First-principles data

V5KTe8 (No. 12); r2SCAN+rVV10; site magnetic moment (max.): 2.07 μ_B; spontaneous magnetization: 0.32 T; magnitude of the spin polarization at the Fermi level: 94 %; ferromagnetic stabilization energy relative to the lowest competing magnetic order: 16 meV per magnetic atom
AgSrTeF (No. 129); DFT (r2SCAN); incompressibility: 52 GPa
(101) NbTi2Si surface (No. 86); DFT-PBEsol; surface formation energy: 2.32 J m-2
Zn2TeSe (No. 160); the RPA on a reaction (on r2SCAN's orbitals); energy released by reactive uptake of O2 in the random-phase approximation: 4.73 eV per molecule
Na2TeO4 (No. 60); hybrid DFT (HSE06); calculated band gap: 3.89 eV
ilmenite TiCdO3; DFT (r2SCAN); incompressibility: 171 GPa [experiment: TiCdO3 (perovskite, Pnma): bulk modulus = 212 GPa (adiabatic aggregate value)]
PrSi (No. 62); DFT (r2SCAN) (remark: 4f moments left out); magnetic moment: 0.00 μB per atom [experiment: saturation moment per atom = 1.44 μB (FeB-type orthorhombic, single crystal, 2 K, isothermal magnetisation)]
MgAs2 (No. 98); DFT (r2SCAN); incompressibility: 43 GPa
Al9Co2Ba (No. 191); DFT (r2SCAN); calculated density: 3.89 g/cc; energy above the convex hull of competing phases: -61 meV per atom; cohesion energy: 4.07 eV per atom; total DOS at the Fermi energy: 0.13 per eV per atom
MnCr2O4 (Fd-3m); r2SCAN+U; cell volume per atom: 10.8 Å3/atom [experiment: volume = 10.72 Å³/atom (diffraction)]
Zn2SiTe4 (No. 121); r2SCAN+rVV10; formation energy: -0.33 eV per atom
1T-VS2; r2SCAN+DMFT at 600 K with a fixed double counting, paramagnetic; DMFT spectral gap in the paramagnetic state: 0.0 eV; m*/m_DFT from DMFT: 1.42; DMFT local moment μ_loc (instantaneous): 1.804 μ_B
SrLi4As2 (No. 166); r2SCAN+rVV10; cell volume per atom: 19.0 Å3/atom
(107) Fe4Mn3 surface (No. 139); DFT (r2SCAN); surface formation energy: 2.21 J m-2
Pd7Au3 (C2/m); DFT (r2SCAN); cell volume per atom: 15.7 Å3/atom
TiBi2O5 (No. 36); r2SCAN+rVV10; magnetic moment: 0.00 μB per atom
SnRhNiMn (No. 216); DFT (r2SCAN); cell volume per atom: 14.7 Å3/atom
Cu5Li2Si4O14 (No. 2); PBEsol+DMFT at 600 K, paramagnetic; largest unscreened (instantaneous) local moment along one axis within DMFT: 0.96 μ_B; maximum single-axis long-lived local moment of the paramagnetic phase from DMFT: 0.90 μ_B
NaBaBO3 (C2/m); AFQMC on cohesion (against r2SCAN); AFQMC correction to the cohesive energy: -0.07 eV per atom
TlNbTi2 (No. 63); DFT (r2SCAN); magnetic moment: 0.00 μB per atom
Th3Cr2N6 (No. 139); DFT (r2SCAN); incompressibility: 212 GPa
Zn2TeO5 (No. 63); evGW0; calculated band gap: 4.09 eV
AlFeKH6 (No. 149); DFT (r2SCAN); incompressibility: 48 GPa
Ba2MgH6 (P-3m1); DFT (r2SCAN); cell volume per atom: 14.1 Å3/atom
SrNaAs (No. 189); AFQMC on cohesion (against r2SCAN); AFQMC correction to the cohesive energy: -0.08 eV per atom
V5Mg8O16 (No. 1); r2SCANh; energy gap at the r²SCANh level: 1.38 eV; ΔEg (smallest vertical gap minus band gap, r²SCANh): 0.00 eV
NbKS2 (No. 194); r2SCAN+rVV10; calculated density: 4.09 g/cc; energy above the convex hull of competing phases: 5 meV per atom; cohesion energy: 4.88 eV per atom
Y3SiTe2 (No. 71); r2SCAN+rVV10; magnetic moment: 0.00 μB per atom
ZrPbO4 (No. 88); hybrid DFT (HSE06); calculated band gap: 2.97 eV
Cu2Ag2O3 (No. 141); DFT (r2SCAN); calculated band gap: 0.79 eV [experiment: Cu2Ag2O3 (I41/amd): optical gap = 2.2 eV (direct, RF sputtered film)]
SrAs2S4 (No. 1); hybrid DFT (HSE06); calculated direct gap Eg^dir: 2.25 eV
(10-1) V2LiN3 surface (No. 12); DFT (r2SCAN); work function Φ: 3.97 eV